formula & symmetry & case & theory & remark & result & measured \\
\hline
tetragonal Ti3Pd5 & P4/mmm & +3% biaxial strain parallel to (001) & N12 & - & D(E) averaged from about 0.2 eV below to about 0.2 eV above EF 0.717 states/eV per atom; energy relative to the unstrained structure 19.55 meV/atom; average in-plane normal stress (+ tensile, − compressive) 7.099 GPa & - \\
LiRhF4 & Cmmm & +1.2% uniaxial strain along [010] & DFT-HSE06 & - & calculated electronic band gap 3.68 eV & - \\
ε-FeSi & P213 & +3% biaxial strain parallel to (001) & PET-MAD-S 1.6 (machine-learned potential) & without LO-TO splitting & highest optical phonon frequency at Γ 450 cm⁻¹ & unstrained FeSi (cubic, P213): highest zone-centre phonon = 466 cm⁻¹ (single crystal, 20 K, infrared reflectivity with Kramers-Kronig analysis) \\
tetragonal LaRu2As2 & I4/mmm & - & DFT-PBEsol & - & B0 116 GPa & - \\
rhombohedral Hg5SSeTe3 & R3m & - & SOGGA & - & mean atomic volume 31.2 Å3/atom & - \\
MnPdCuGe2 & I-4m2 & - & DFT (LDA) & - & D(E) averaged from about 0.2 eV below to about 0.2 eV above EF 0.402 states/eV per atom; near-EF spin polarization -5.55 %; highest spin magnetic moment among all atomic sites 3.391 μB & - \\
monoclinic Sn4Se3S3 & P2/m & - & rVV10 & - & heat of formation -0.43 eV per atom & - \\
trigonal ZnS & P3m1 & -1.5% biaxial strain parallel to (10-10) & DFT-HSE06 & without LO-TO splitting & highest optical phonon frequency at Γ 351 cm⁻¹ & unstrained ZnS (F-43m): highest zone-centre phonon = 278 cm⁻¹ (at 16 K, by Raman scattering) \\
Ba2SrCl6 & P-62m & +3% shear strain between [1-100] and [0001] & DFT-PBEsol & without LO-TO splitting & highest optical phonon frequency at Γ 228 cm⁻¹ & - \\
tetragonal Zn2GeTe4 & I-42m & - & DFT-r2SCAN & without LO-TO splitting & highest optical phonon frequency at Γ 224 cm⁻¹ & - \\
tetragonal MgZn2O3 & I-4m2 & pressure: 8 GPa & DFT-PBEsol & - & mean atomic volume 11.2 Å3/atom & - \\
tetragonal Li2BaSbP & I4mm & - & DFT-PBEsol & doubtful: the cell is unstable against strain in DFT & isotropic shear modulus μ (Hill approximation) 32.60 GPa; polycrystalline Young's modulus (Hill) 76.54 GPa; C11 90.55 GPa; C12 17.57 GPa; C13 20.08 GPa; C33 60.67 GPa & - \\
tetragonal CaPd2PSi & I4mm & - & MACE-MPA-0 (machine-learned potential) & without LO-TO splitting & highest optical phonon frequency at Γ 380 cm⁻¹ & - \\
monoclinic Cd2ZnO3 & Cc & - & SevenNet-0 (machine-learned potential) & - & isotropic shear modulus μ (Hill approximation) 24.59 GPa; polycrystalline Young's modulus (Hill) 68.41 GPa; Poisson's ratio (Voigt–Reuss–Hill average) 0.391; longitudinal sound speed in the polycrystalline material 4.745 km/s; polycrystalline transverse sound velocity 2.008 km/s; θD^el 272.0 K & - \\
HfTaNb2N4 & P4mm & - & DFT-PBEsol & - & heat of formation -1.32 eV per atom & - \\
trigonal Mg2BeP2 & P3m1 & - & DFT-r2SCAN & - & heat of formation -0.60 eV per atom & - \\
tetragonal Al2S2Te & I41md & - & DFT-HSE06 & - & directional harmonic mean hole mass ⟨1/mh*⟩⁻¹ 1.727 m₀ & - \\
tetragonal Ba2Ca2Sb2O & I4/mmm & - & WC & - & calculated direct band gap 0.432 eV & - \\
monoclinic CdSbO2F & P21/m & - & HSE06+BSE & - & refractive index n at 589 nm with electron-hole interaction 2.253 & - \\
cubic Zn3CdO4 & Pm-3m & - & vdW-DF3-opt2 & doubtful: the cell and its end members may not have kept one structure & formation energy referenced to the Fm-3m phases of ZnO and CdO 92.30 meV/atom & - \\
trigonal AlB2As3 & P3m1 & - & DFT-HSE06 & - & calculated direct band gap 1.599 eV & - \\
rhombohedral CaSc2ZrO6 & R3 & - & DFT-r2SCAN & - & D_calc 4.212 g/cm3; mean nearest-neighbour distance 2.083 Å; unit cell dimension a 5.476 Å; unit-cell edge length c 14.45 Å; ⟨dNN⟩ (Sc site, 6-fold coordination) 2.130 Å & - \\
wurtzite InSb & - & - & PET-OMAD-S (machine-learned potential) & - & κl,avg (300 K) 9.424 W/(m K); lattice contribution to the thermal conductivity normal to the c axis at 300 K 8.902 W/(m K); lattice thermal conductivity parallel to c (300 K) 10.47 W/(m K); isotropic average of the lattice thermal conductivity tensor at 300 K in the absence of isotopic disorder 9.467 W/(m K) & InSb (F-43m): thermal conductivity = 0.18 W/(cm K) (300 K); InSb (zincblende, F-43m): thermal conductivity = 18 W/(m K) (298 K) \\
rhombohedral InAl3P2As2 & R3m & - & DFT-HSE06 & - & calculated direct band gap 2.507 eV & - \\
orthorhombic ScWO4 & Cmmm & using the DyWO4 cell parameters & PET-OMat-S (machine-learned potential) & without LO-TO splitting & highest optical phonon frequency at Γ 674 cm⁻¹ & - \\
CaCdAl8O14 & C2 & -0.75% uniaxial strain along [010] & HISS & - & calculated electronic band gap 6.24 eV & - \\
hexagonal Ca3As2P & P-62m & - & DFT-PBEsol & - & D(E) averaged from about 0.4 eV below to about 0.4 eV above EF 0.114 states/eV per atom & - \\
tetragonal Fr2SbIBr4 & I4mm & - & DFT-PBEsol & without LO-TO splitting & highest optical phonon frequency at Γ 194 cm⁻¹ & - \\
trigonal ZrSn3S3Se5 & P3m1 & - & r²SCAN+rVV10 & without LO-TO splitting & highest optical phonon frequency at Γ 326 cm⁻¹ & - \\
Ga2AlP2As & P3m1 & +2.4% biaxial strain in the (0001) plane & MS0 & - & mean atomic volume 22.0 Å3/atom & - \\
TlInSeCl6 & I-4 & -2.4% uniaxial strain along [001], other dimensions held & DFT-r2SCAN & without LO-TO splitting & highest optical phonon frequency at Γ 294 cm⁻¹ & - \\
B2 VRu & Pm-3m & +1% biaxial strain in the (110) plane & GW (G₀W₀@PBE) & - & D(E) averaged from about 0.2 eV below to about 0.2 eV above EF 1.702 states/eV per atom; average band velocity magnitude at EF 2.628 10⁵ m/s & - \\